Calculated properties

GGA-PBEsol gives a neutral O vacancy (5-fold site) in Na4NpO5 (space group I4/m) (30-atom cell, from the pure elements) a formation energy of 4.79 eV.

HSE06 hybrid DFT predicts that CrRu2Zn (space group P4/mmm) (remark: doubtful: it includes the strain energy of another functional's geometry) has a formation energy of 0.22 eV per atom.

r2SCAN+SOC predicts that Ag substituting for Au in Sc2AuAl3 (space group R-3m) (1 in 8) has a substitution energy of 1.18 eV.

DFT-LDA gives the (11-20) surface of Hf2CSi (space group P63/mmc) (8.1 Å film) (remark: doubtful: it includes the strain energy of another functional's geometry) a surface energy of 2.51 J/m².

HSE06 hybrid DFT predicts that a neutral O interstitial in tetragonal intermetallic Mg5CuZn4 (space group P4/mmm) (40 atoms per supercell, pure elements as reference) (remark: doubtful: it includes the strain energy of another functional's geometry) has a formation energy of -2.99 eV.

HSE06 hybrid DFT predicts that Sn substituting for Sb in SrMn2Sb2 (space group P-3m1) (1 in 12) has a calculated widest gap near the Fermi level of 0.336 eV and a calculated gap between filled and empty levels of 0.000 eV.

GGA-PBEsol gives a Cu atom occupying a Mn lattice site in tetragonal intermetallic TiMn2Al (space group P4/mmm) (substituted fraction x = 1/16) a density of states within about 0.4 eV of the Fermi level of 0.722 states/eV per atom, a spin polarisation near the Fermi level of -50.60 %, a net spin moment of the cell of 19.64 μB and a largest spin moment on one atom of 1.838 μB.

r2SCAN+rVV10 gives rhombohedral intermetallic NiAgCu4Al2 (space group R3m) (remark: doubtful: it includes the strain energy of another functional's geometry) a formation energy of -0.14 eV per atom.

GGA-PBEsol predicts that a Pd atom occupying a Pt lattice site (site 1 of 3) in rhombohedral intermetallic Zr3Pt4 (space group R-3) (substituted fraction x = 1/16) has a substitution energy of 0.41 eV.

PET-OMat-S (machine-learned potential) gives tetragonal intermetallic ScRu4Sn3 (space group I4/mmm) a lowest optical phonon at the zone centre (negative if imaginary) of 119.1 cm⁻¹.

GGA-PBEsol gives a neutral Li interstitial in trigonal Rb2RhF6 (rubidium rhodium fluoride) (space group P-3m1) (periodic cell with 27 atoms) a density of states within about 0.4 eV of the Fermi level of 0.629 states/eV per atom, a spin polarisation near the Fermi level of -37.38 %, a net spin moment of the cell of 2 μB and a largest spin moment on one atom of 0.531 μB.

GGA-PBEsol gives a thin (11-20)-oriented layer of PdSe2 (palladium selenide) (thickness ~8 Å, Sn replacing the outermost Pd atoms) (remark: doubtful) a work function of 4.31 eV.

PET-OMat-S (machine-learned potential) gives tetragonal intermetallic CrIr2Rh (space group I4/mmm) an elastic constant C44 of 222.7 GPa, a Poisson's ratio (Hill average) of 0.241, a longitudinal speed of sound in a polycrystal of 5.587 km/s, a transverse speed of sound in a polycrystal of 3.263 km/s and an elastic Debye temperature of 449.5 K.

DFT-LDA predicts that Al substituting for In in Y6FeIn2 (space group P-62m) (1 in 6) (remark: doubtful: it includes the strain energy of another functional's geometry) has a substitution energy of 0.48 eV.

HSE06 hybrid DFT gives the (001) facet of monoclinic Ca2RuSi2 (calcium ruthenium silicide) (space group C2/m) (thickness t = 8.8 Å) a work function of 3.12 eV.

HISS+SOC gives the (11-20) facet of trigonal In3GaAs4 (indium gallium arsenide) (space group P3m1) (thickness t = 10.5 Å) a calculated band gap of 1.65 eV. In experiments on bulk In0.75Ga0.25As (alloy, F-43m), the band gap is 0.57 eV (12 K, band-to-band photoluminescence peak).